orthorhombic HfSiO₄ (hafnium silicate) in Cmmm, No. 65, 3 GPa / HSE06@PBE / computed minimum direct energy gap 3.802 eV
tetragonal ordered Ge₀.₅Si₂.₅N₄ in I4̄, No. 82 / HSE06@PBE / computed Eg 5.06 eV
rhombohedral V₂Ti₂WC₅ in R3m, No. 160 / GFN1-xTB (tight binding) / atomic volume 9.1 Å³ per atom
FeSe (iron selenide), ultrathin sheet, uniaxial Δa/a0 = -1%, with a the shortest lattice vector / MACE-MPA-0 (machine-learned potential) / softest optical mode frequency at q = 0 (negative if unstable) 106.2 cm-1
elpasolite cesium sodium yttrium chloride / PBEsol / ε∞ (isotropic average) 2.853 / orientationally averaged refractive index in the long-wavelength limit 1.689 / optical anisotropy Δn (ne − no) 0.000
GeSi6C7 in R3m / PET-OMat-S (machine-learned potential) / compression modulus 202 GPa
orthorhombic ordered W₀.₇₅Mo₀.₂₅S₂ in Imm2, No. 44, -1% uniaxial strain parallel to [100] / PBE+D3(BJ) / computed Eg 0.86 eV [experiment: W0.75Mo0.25S2 (alloy, P63/mmc): band gap = 2.27 eV (1 layer, 300 K, scanning tunnelling spectroscopy)]
zinc-blende indium antimonide in F4̄3m, No. 216 / PBEsol / atomic volume 34.6 Å³ per atom [experiment: volume = 33.98 Å³/atom (diffraction)]